Computed values

r²SCAN gives Pb$_{3}$CdSe$_{4}$ (I4/mmm) (at p = 6 GPa) a lattice constant a of 5.913 Å, a lattice constant c of 11.68 Å, a density of 8.541 g/cm³, a mean distance to the nearest neighbour of 2.857 Å, a shortest distance from Pb to its first shell of neighbours of 2.919 Å and a longest distance from Pb to its first shell of neighbours of 3.097 Å.
r²SCAN gives Pd$_{10}$CdGaAs$_{2}$ (Pmmm) (+1% (100) biaxial strain) a computed band gap of 0.00 eV.
SCAN+rVV10 predicts that Mn$_{6}$Ge$_{2}$P (P$\bar{6}$2m) (ferromagnetic order) (remark: doubtful: it relaxed to a cell whose proportions differ from the given one's by over 8%) has a density of states within about 0.2 eV of the Fermi level of 0.330 states/eV per atom, a spin polarisation near the Fermi level of -57.92 % and a largest spin moment on one atom of 3.262 μB.
r²SCAN gives BaMn$_{2}$Ge$_{2}$ (I4/mmm) (+1% (001) biaxial strain) a density of states within about 0.2 eV of the Fermi level of 0.600 states/eV per atom, a spin polarisation near the Fermi level of -0.66 % and a largest spin moment on one atom of 3.191 μB. When unstrained BaMn2Ge2 (I4/mmm) is measured, the ordered moment is 3.6 μB (for Mn, roughly, at 2 K, by neutron diffraction).
AM05 predicts that Sc4Y3Te (Cmmm) has a density of states within about 0.2 eV of the Fermi level of 1.688 states/eV per atom.
evGW@r2SCAN gives MoO$_{3}$ (Cmcm) a computed band gap of 1.00 eV. Measurements on MoO3 (Pnma) find a band gap of 2.9 eV (crystalline).
r²SCAN predicts that Na2BrI (R-3m) has a shear modulus (Hill average) of 11.67 GPa, a Young's modulus (Hill average) of 29.17 GPa, an energy relative to the Imma structure of -5.88 meV/atom, a Poisson's ratio (Hill average) of 0.250 and a longitudinal speed of sound in a polycrystal of 3.164 km/s.
GLLB-SC gives Zn$_{5}$HgSe$_{3}$Te$_{3}$ (P3m1) a computed smallest direct gap of 0.717 eV.
HSE predicts that AgTmSe$_{2}$ (R$\bar{3}$m) (constrained to the NaTmSe$_{2}$ lattice) has a net moment of 0.50 μB per atom.
rSCAN gives C$_{22}$H$_{8}$NiO$_{6}$S$_{12}$ (P2$_{1}$/c) (at p = 3 GPa) a hole mass (harmonic mean over directions) of 1.350 m_e.
r²SCAN gives Na$_{2}$AuGaF$_{6}$ (C2/m) (+0.5% (100) biaxial strain) (remark: doubtful) a hole mass (harmonic mean over directions) of 5.078 m_e.
PBEsol+SOC predicts that TaMn2Ga (P4/mmm) has a net moment of 0.53 μB per atom.
HSE predicts that wurtzite ZnO (P63mc) (+1.2% biaxial strain in the (10-10) plane) has a lattice constant c of 5.299 Å, a density of 5.551 g/cm³, a mean distance to the nearest neighbour of 1.988 Å, a shortest distance from O to its first shell of neighbours of 1.988 Å, a longest distance from O to its first shell of neighbours of 2.000 Å and a strain normal to the (10-10) plane of -1.257 %. In experiments on unstrained ZnO (hexagonal, P63mc), the density is 5.66 g/cm³. In experiments on unstrained ZnO (wurtzite, P63mc), a = 3.25, c = 5.21 Å (300 K).
r²SCAN gives Nb3Mo2Al (P4/mmm) a volume of 16.8 Å³ per atom.
SCAN predicts that Ta$_{3}$GaC$_{2}$ (P6$_{3}$/mmc) has a density of states within about 0.4 eV of the Fermi level of 0.207 states/eV per atom.
r2SCAN+SOC predicts that ScGa (Pnma) (constrained to the ScSi lattice) has a density of states within about 0.2 eV of the Fermi level of 0.683 states/eV per atom.
HSE predicts that ZrSi$_{2}$ (P6$_{2}$22) has an elastic constant C33 of 386.1 GPa, an elastic constant C44 of 89.73 GPa, a Poisson's ratio (Hill average) of 0.191, a longitudinal speed of sound in a polycrystal of 7.665 km/s, a transverse speed of sound in a polycrystal of 4.739 km/s and an elastic Debye temperature of 611.8 K. As measured, ZrSi2 (Cmcm) has a Poisson's ratio of 0.22 and a Debye temperature of 678 K.
LDA+SOC predicts that YSi2 (P6/mmm) (+2% uniaxial strain along [0001]) has a density of states within about 0.2 eV of the Fermi level of 0.583 states/eV per atom and a mean Fermi velocity of 6.980 10⁵ m/s.
rev-vdW-DF2 predicts that LuBiAl$_{2}$O$_{6}$ (P4/mmm) has a computed band gap of 2.90 eV.
HSE predicts that Ta$_{2}$Ag$_{3}$ (I4/mmm) (remark: doubtful: it includes the strain energy of another functional's geometry) has an energy of formation of 0.38 eV per atom.
rev-vdW-DF2 gives Pt5SSe4Te5 (P3m1) (+1% biaxial strain in the (0001) plane, other dimensions held) a density of states within about 0.4 eV of the Fermi level of 0.386 states/eV per atom, an energy relative to the unstrained cell of 2.890 meV/atom and a mean in-plane stress, positive in tension of 2.088 GPa.
GGA-PBEsol predicts that Pt$_{4}$Cu$_{3}$AgSb$_{8}$ (P$\bar{3}$m1) has a density of states within about 0.4 eV of the Fermi level of 0.383 states/eV per atom.
LDA (VWN) gives BSe (R$\bar{3}$m) (at p = 4 GPa) a computed smallest direct gap of 2.758 eV.
rVV10+SOC gives MnB$_{2}$ (P6/mmm) (uniaxially strained by -1.2% along [0001]) a net moment of 0.00 μB per atom. In experiments on unstrained MnB2 (AlB2 type, P6/mmm), the saturation moment per atom is 0.0833 μB (bulk magnetic measurements).